Calculated properties

According to r²SCAN, Cu3SbS2Te2 (space group Cmm2) (fixed Cu3VS2Te2 cell) has a calculated bandgap energy of 0.00 eV.

At the r²SCAN level, B4NPAs2 (space group P-4m2) shows a calculated bandgap energy of 0.66 eV.

According to HSE, chalcopyrite CuBSe2 (space group I-42d) (+1% biaxial strain in the (001) plane) has a calculated bandgap energy of 2.35 eV.

According to TM, Cu4Zn2Si2Se5S3 (space group P1) has a calculated bandgap energy of 1.01 eV.

At the DD-PBE0 level, Sr4SbPBr2 (space group I-4m2) (at a pressure of 1 GPa) shows a calculated bandgap energy of 1.94 eV.

At the HSE level, AlGa4BN6 (space group R3) ([0001] axis strained uniaxially by -2%) shows a calculated bandgap energy of 4.20 eV.

At the sX-LDA level, ordered Cd0.5Hg0.5Se0.5Te0.5 (space group Pm) ([001] axis strained uniaxially by +1.6%) shows a calculated bandgap energy of 0.31 eV.

At the GW (G0W0 from PBEsol) level, Na3As-type trilithium phosphide (at a pressure of 6 GPa) shows a calculated bandgap energy of 1.26 eV.

At the LDA level, Heusler SnCo2Mn (+3% (001) biaxial strain, out-of-plane dimension fixed) shows a calculated bandgap energy of 0.00 eV.

At the r²SCAN+rVV10 level, PbAt2 (space group P63mc) (+1.2% uniaxial strain along [11-20]) shows a calculated bandgap energy of 1.85 eV.

At the GGA-PBEsol level, PbSrBa2S4 (space group P2/m) (fixed Ba2SrPbSe4 cell) shows a calculated bandgap energy of 2.35 eV.

At the DD-RSH-CAM level, ZnKP (space group P6_3/mmc) shows a calculated bandgap energy of 1.84 eV.

At the HSE level, Pb3SnSTe3 (space group R3m) shows a calculated bandgap energy of 0.75 eV.

At the WC level, ZrTa2C3 (space group P4/nmm) shows a calculated bandgap energy of 0.00 eV.

According to CAM-B3LYP, ordered LiMg0.5Hg0.5N (space group R3m) has a calculated bandgap energy of 3.25 eV.

According to HSE, AlGa2CuLa (space group I-4m2) (fixed LaAgGa2Al cell) has a calculated bandgap energy of 0.00 eV.

At the HSE level, YNaAs2O7 (space group C2) shows a calculated bandgap energy of 5.79 eV.

At the TPSS level, OsCs2O2F4 (space group C2/m) ([001] axis strained uniaxially by -1.2%) shows a calculated bandgap energy of 1.43 eV.

According to HSE, PbAgKF6 (space group P312) has a calculated bandgap energy of 3.30 eV.

According to PBEsol+DMFT, MnAu2GeSe4 (space group I-42m) has a calculated bandgap energy of 0.00 eV.

At the GGA-PBEsol level, ordered InP0.25Sb0.75 (space group R3m) (fixed Ga4PSb3 cell) shows a calculated bandgap energy of 0.00 eV.

According to r²SCAN+SOC, blue gold (In2Au) (ε_biax = +0.5% in the (110) plane) has a calculated bandgap energy of 0.00 eV. In experiments on unstrained In2Au (Fm-3m), the band gap is 0 eV (a metal, no gap).

According to HSE, magnesium germanium diphosphide (space group P-4m2) has a calculated bandgap energy of 1.09 eV. Experimentally, MgGeP2 (sphalerite, F-43m) has a band gap of 2.0 eV.

According to HSE, ordered HgS0.25Te0.75 (space group P3m1) has a calculated bandgap energy of 0.00 eV.

At the HSE level, Al3BN2P2 (space group P-4m2) shows a calculated bandgap energy of 1.13 eV.

At the HISS level, VCu (space group Pm-3m) shows a calculated bandgap energy of 0.00 eV.

According to DD-r²SCANH, LaSbS2F2 (space group Pmn2_1) (ε_biax = +1.5% in the (001) plane) has a calculated bandgap energy of 2.93 eV.

According to r²SCAN, wurtz-kesterite CZSiS (ε_biax = -1.5% in the (001) plane) has a calculated bandgap energy of 2.18 eV. Measurements on unstrained Cu2ZnSiS4 (α, orthorhombic) find a band gap of 3.04 eV.

According to HSE, KLiCdS2 (space group I-4m2) has a calculated bandgap energy of 2.96 eV.

At the DD-RSH-CAM level, moissanite-6H (carborundum) (at a pressure of 2.5 GPa) shows a calculated bandgap energy of 3.14 eV. Measurements on SiC (6H, P63mc) at ambient pressure find a band gap of 3.0 eV (298 K).

According to LDA, Rh3RuMo2Si2 (space group I4mm) ([110] axis strained uniaxially by -0.8%) has a calculated bandgap energy of 0.00 eV.

According to LDA, Cd4PdY (space group F-43m) has a calculated bandgap energy of 0.00 eV.